First-principles data

Task: estimate the PBE+D3 result for LiF in Fm-3m.
Answer: atomic volume 8.0 Å³ per atom
In the lab, it shows a volume of 8.17 Å³/atom (diffraction).

Task: estimate the BLYP result for La₄FeSb₂S₁₀ in Pbcm, no. 57.
Answer: formation energy from the elements -1.40 eV per atom

Q: What does optB86b-vdW give for copper diphosphide (CuP₂) in P2₁/c, no. 14?
A: The theoretical direct band gap is 0.87 eV.

Task: estimate the AM05 result for calcium metavanadate (CaV₂O₆) in C2/m, no. 12 (remark: it relaxed far from the starting structure).
Answer: atomic volume 15.3 Å³ per atom

Task: estimate the r²SCAN result for beta-beryllium iodide.
Answer: atomic volume 35.7 Å³ per atom
As measured, it has a volume of 33.01 Å³/atom (diffraction).

Q: What does rVV10 give for ferroelectric tin thiohypodiphosphate?
A: The atomic volume is 23.6 Å³ per atom.
In the lab, it shows a volume of 22.86 Å³/atom (diffraction).

Task: estimate the RPBE result for marcasite FeTe2 in Pnnm.
Answer: lattice parameter a 5.301 angstrom, b lattice parameter 6.307 angstrom and lattice parameter c 3.928 angstrom
Experimentally, it has a = 5.29, b = 6.27, c = 3.86 Å (on the paper's own axes).

Task: estimate the revTPSS result for potassium sulfate (K₂SO₄) in Pnma, no. 62.
Answer: formation energy from the elements -1.86 eV per atom
Experiment gives it a formation enthalpy of -1434 kJ/mol, or -2.123 eV/atom (298 K).

Task: estimate the r2SCAN+D3 result for K₄Ge(P₂S₆)₂ in C2/c, no. 15.
Answer: atomic volume 25.3 Å³ per atom
Experimentally, K4Ge(P2S6)2 (C2/c) has a volume of 25.91 Å³/atom (293 K, diffraction).

Q: What does BLYP give for Ba₂YInSe₅ in Cmc2₁, no. 36?
A: The lattice parameter a is 4.377 angstrom, the b lattice parameter is 19.651 angstrom and the lattice parameter c is 13.810 angstrom.
When it is measured, a = 4.252, b = 18.74, c = 13.271 Å (153 K, diffraction, on the paper's own axes).

Task: estimate the B3LYP result for Pb2MnO4 in P-421c.
Answer: lattice parameter a 13.170 angstrom and lattice parameter c 5.192 angstrom
In the lab, Pb2MnO4 (P-421c) shows a = 12.773, c = 5.142 Å (diffraction).

Q: What does PBE+D3 give for sursassite Mn₂Al₃Si₃O₁₁(OH)₃ (remark: D3 may have made this false; in its own antiferromagnetic order)?
A: The magnetization M is 0.00 μB per atom.

Task: estimate the revTPSS result for tetragonal CeC2 in I4/mmm.
Answer: magnetization M 0.00 μB per atom

Q: What does optB88-vdW give for AlSb in F-43m?
A: The v_L is 4.65 km/s, the shear wave velocity is 2.68 km/s and the θ_Debye is 283 K.
In experiments on AlSb (F-43m), the longitudinal speed of sound is 4.85 km/s (298 K), the transverse speed of sound is 2.84 km/s and the Debye temperature is 292 K (zincblende, 300 K).

Q: What does SCAN give for huntite-type YAB?
A: The atomic volume is 8.9 Å³ per atom.
When it is measured, the volume is 9.03 Å³/atom (diffraction).

Task: estimate the HSE06 result for Mg₃Cd in P6₃/mmc, no. 194.
Answer: θ_Debye 312 K
In the lab, Mg3Cd (P63/mmc) shows a Debye temperature of 290 K.

Q: What does G0W0 from r2SCAN, plus r2SCAN's shift by spin-orbit coupling give for Cs₂SnP₂Se₆ in P2₁/c, no. 14 (on the r2SCAN+rVV10 structure)?
A: The theoretical direct band gap is 3.28 eV.
As measured, Cs2SnP2Se6 (P21/c) has a band gap of 2.06 eV (monoclinic).

Q: What does BLYP give for beta-Ga2O3 in C2/m (remark: of the electrons alone, at long wavelengths)?
A: The refractive index is 2.06 and the optical anisotropy Δn is 0.0352.
Experiment gives it a refractive index of 1.93.

Q: What does LAK give for cubic cesium tin chloride?
A: The atomic volume is 35.5 Å³ per atom.
In experiments on it, the volume is 33.35 Å³/atom (diffraction).

Task: estimate the r2SCAN+rVV10 result for TaV₂ Laves phase in Fd-3m, no. 227.
Answer: lattice parameter a 7.081 angstrom
In the lab, it shows a = 7.16 Å (MgCu2 type, neutron diffraction).

Task: estimate the r²SCAN result for CeRhIn5 in P4/mmm.
Answer: lattice parameter a 4.683 angstrom and lattice parameter c 7.552 angstrom
In experiments on it, a = 4.656, c = 7.542 Å (single crystal, single-crystal diffraction).

Task: estimate the HSE06 result for LaVI₅O₁₆ in P2₁/c, no. 14 (on the r2SCAN structure).
Answer: theoretical VBM–CBM gap 3.61 eV

Q: What does LDA give for Ti₂InC in P6₃/mmc, no. 194?
A: The C33 is 278 GPa, the C44 is 97.8 GPa and the C66 is 120 GPa.

Task: estimate the optB86b-vdW result for magnesium chromite (MgCr₂O₄) in Fd-3m, no. 227 (remark: in its own antiferromagnetic order).
Answer: magnetization M 0.00 μB per atom

Task: estimate the HSE06 result for nickel sulfate (NiSO₄) in Cmcm, no. 63.
Answer: lattice parameter a 5.158 angstrom, b lattice parameter 7.897 angstrom and lattice parameter c 6.388 angstrom
In the lab, it shows a = 5.155, b = 7.842, c = 6.338 Å (diffraction, on the paper's own axes).

Task: estimate the PBEsol result for spinel zinc chromite.
Answer: static dielectric constant κ 11.4

Task: estimate the r2SCANh result for ytterbium hexaboride (YbB₆) in Pm-3m, no. 221.
Answer: lattice parameter a 4.117 angstrom
In the lab, it shows a = 4.148 Å (CaB6 type, 300 K).

Task: estimate the PBE result for potassium tetracyanomercurate (K₂Hg(CN)₄) in Fd-3m, no. 227.
Answer: C33 20.6 GPa, C44 2.9 GPa and C66 2.9 GPa

Q: What does BEEF-vdW give for lead hafnate (PbHfO₃) in Pbam, no. 55?
A: The formation energy from the elements is -2.56 eV per atom.

Task: estimate the vdW-DF-cx result for TlAgTe₂ in I-4m2, no. 119.
Answer: atomic volume 28.0 Å³ per atom
As measured, TlAgTe2 (I-4m2) has a volume of 29.23 Å³/atom (diffraction).

Q: What does PBE0 give for cadmium germanium phosphide chalcopyrite?
A: The optical dielectric constant is 9.58.
In experiments on CdGeP2 (I-42d), the electronic permittivity is 9.85 (chalcopyrite).

Q: What does revPBE give for cadmium silicon phosphide (CdSiP₂) in I-42d, no. 122?
A: The lattice parameter a is 5.768 angstrom and the lattice parameter c is 10.623 angstrom.
Experiment gives CdSiP2 (I-42d) a = 5.678, c = 10.431 Å (chalcopyrite, 298 K).